First-principles data

Crystal; Space group; Functional; V/N [Å^3/atom]; measured
trigonal Al5Na3P6; #157; r2SCAN+rVV10; 20; -
monoclinic Sn2Ti5S12; #10; DFT (PBEsol); 20; -
orthorhombic RbTeF5; #63; r2SCAN meta-GGA; 20; RbTeF5 (Pnma): volume = 18.03 Å³/atom (diffraction)
rock-salt TbTe; -; DFT (PBE); 30; volume = 28.40 Å³/atom (diffraction)